Computed values

Measurements on bulk BaCd2As2 (P-3m1) find a band gap of 0.73 eV (powder, photoluminescence). According to r²SCAN+D3(BJ)-ATM, the (10-11) facet of CaAl2Si2-type BaCd2As2 (P-3m1, trigonal) (film thickness 13.9 Å) has a theoretical minimum direct energy gap of 0.722 eV.
According to PW91, the (11-20) facet of WC-type CrC (film thickness 6.7 Å) (remark: doubtful) has a theoretical E_gap of 0.00 eV.